Calculated properties

tetragonal CsAuBr3 perovskite (I4/mmm) / r²SCAN-L / cell parameter a: 7.808 Å / unit-cell edge length c: 11.476 Å [expt.: a = 7.787 Å (tetragonal distorted perovskite, single crystal, 298 K, single-crystal X-ray diffraction)]